Computed values

Ti3TaIr2 (P4/mmm) by r²SCAN => mean Ti Bader volume 9.7 Å3, mean Ta Bader volume 21.1 Å3, mean Ir Bader volume 21.8 Å3
LaF3 (P-3c1) by GW (G0W0 from r²SCAN) => calculated min. direct gap 11.91 eV, quasiparticle renormalization factor Z at the VBM 0.79, quasiparticle weight at the conduction band minimum 0.85, calculated electronic band gap Eg with SOC included 11.74 eV, calculated lowest direct energy gap with spin–orbit effects 11.81 eV [experiment: optical gap = 10.1 eV (295 K, synchrotron VUV absorption edge), band gap = 9.7 eV]
BaCaLaBiO6 (P-1) by r²SCAN => me* (10° from [110]) 0.61 m_e, me* (14° from [1−10]) 0.63 m_e, me* (9° from c*) 0.75 m_e
Rb2C2 (Pnma) by r²SCAN shifted to the HSE06 gap => threshold energy for direct absorption of 1 per micrometer 4.98 eV, calculated absorption onset relative to the band gap 0.11 eV, threshold energy for direct absorption of 10 per micrometer 5.64 eV, direct absorption coefficient at 589 nm 0.00 per μm, ideal solar cell efficiency for a 0.5 μm thick absorber with direct absorption only 0.0 %
Tl6TaVS8 (P-43m) by r²SCAN+rVV10 => mean Tl Bader volume 28.9 Å3, mean Ta Bader volume 14.4 Å3, mean V Bader volume 9.8 Å3, mean S Bader volume 29.7 Å3
TaO(PO4) (Cc) by r²SCAN => C46 -3.4 GPa
Ca2NiNbO6 (P21/m) by r²SCAN+U => bulk modulus K 159 GPa
ScRuSn4 (I4/mcm) by r²SCAN => Vzz at the Sc nucleus -4.97 ×10²¹ V/m², asymmetry parameter of the electric field gradient at Sc 0.00, abs(CQ) for Sc 26.4 MHz, highest zero-field quadrupole resonance frequency of the Sc nuclei 5.66 MHz, Vzz at the Ru nucleus -1.63 ×10²¹ V/m², asymmetry parameter of the electric field gradient at Ru 0.00
Y2MgZn (P4/mmm) by r²SCAN => Y–Mg nearest-neighbor distance 3.19 angstrom, Y–Zn nearest-neighbor distance 3.19 angstrom
hexagonal K2SiF6 (P63mc) by r²SCAN => Vzz at the Si nucleus 0.104 ×10²¹ V/m², asymmetry parameter of the electric field gradient at Si 0.00
Ca2ZrTaN4 (P2/m) by r²SCAN => volume 12.6 Å3/atom
Sm2MnGa6 (Fm-3m) by r²SCAN => E_f -0.62 eV per atom
CoRh5Ir6 (Immm) by r²SCAN => Vzz at the Co nucleus 0.55 ×10²¹ V/m², asymmetry parameter of the electric field gradient at Co 0.53, abs(CQ) for Co 5.56 MHz, highest zero-field quadrupole resonance frequency of the Co nuclei 1.16 MHz
La2Ni9Ga (Cmmm) by r²SCAN => Vzz at the La nucleus 7.34 ×10²¹ V/m², asymmetry parameter of the electric field gradient at La 0.09, abs(CQ) for La 36.6 MHz, highest zero-field quadrupole resonance frequency of the La nuclei 7.83 MHz, Vzz at the Ga nucleus 7.34 ×10²¹ V/m², asymmetry parameter of the electric field gradient at Ga 0.73
Y2IrSb (Amm2) by r²SCAN => average interband contribution to Im(ε) in the 800–2500 nm range 27
TiVMo2 (F-43m) by r²SCAN => titanium 3d occupation number per atom 2.9, mean energy of the filled titanium 3d states measured from the Fermi level -1.63 eV, vanadium 3d occupation number per atom 3.8, mean energy of the filled vanadium 3d states measured from the Fermi level -1.56 eV, molybdenum 4d occupation number per atom 5.3, mean energy of the filled molybdenum 4d states measured from the Fermi level -2.25 eV
CaIrAs (P213) by r²SCAN => Ir–As nearest-neighbor distance 2.34 angstrom, Ca–As nearest-neighbor distance 3.13 angstrom
LiNpBr6 (R-3) by r²SCAN+U => Vzz at the Li nucleus -0.007 ×10²¹ V/m², asymmetry parameter of the electric field gradient at Li 0.01, abs(CQ) for Li 0.0063 MHz, highest zero-field quadrupole resonance frequency of the Li nuclei 0.0032 MHz, Vzz at the Br nucleus 16.9 ×10²¹ V/m², asymmetry parameter of the electric field gradient at Br 0.20
FeRu4Ga3 (I4/mmm) by r²SCAN => mean Fe Bader volume 10.0 Å3, mean Ru Bader volume 16.0 Å3, mean Ga Bader volume 10.8 Å3
Y5AuSe4 (I4/m) by r²SCAN => C11 151 GPa, C12 43.8 GPa, C13 24.8 GPa, C33 188 GPa, C44 30.3 GPa, C66 43.2 GPa
CaZr(AsO4)2 (C2/m) by r²SCAN => electron effective mass mn* (density of states) 1.2 m_e, effective conduction band density of states (300 K) 3.2e+19 cm^-3, splitting between the lowest and second-lowest conduction bands 1.00 eV, mh* 3.6 m_e, effective hole mass for density of states calculations 5.7 m_e, effective DOS Nv (T = 300 K) 3.5e+20 cm^-3
BiMg2FeO6 (R3) by r²SCAN+U => net spin moment 0.00 μB per atom
thortveitite-type Cu2As2O7 by r²SCAN shifted to the HSE06 gap => n∞ 1.84, electronic part of the relative permittivity (εel) 3.38, n at 589 nm 1.88, static electronic birefringence 0.176, birefringence at 589 nm 0.202, reciprocal dispersive power 28
phenakite-type Li2SeO4 by r²SCAN => in-plane (ab) electron effective mass 0.76 m_e, electron effective mass me* along the c direction 0.75 m_e